Simulation summary

compound, space group, case, functional, mean atomic volume [Å³/atom], experimental value
Bi8TeSe3P2, Pm, -, GFN1-xTB (tight binding), 27, -
CdPd, Pm-3m, -, r2SCAN, 17, CdPd (P4/mmm): volume = 16.64 Å³/atom (diffraction)
Si4CSn2Ge, P1, Cm order with 33% unlike pairs, PBEsol, 20, -
Nb2GaC, R3m, -, LDA, 14, -
SNF, P-421c, at a pressure of 1 GPa, PET-OMat-S+D3(BJ) (machine-learned potential), 14, -
NbTaAuSb3, I212121, -, r2SCAN, 21, -
BiLi2TlCl6, R-3, at a pressure of 1 GPa, PBEsol, 27, -
NiAgS2, P63/mmc, (0001) in-plane biaxial strain of +1.5%, PBEsol, 17, -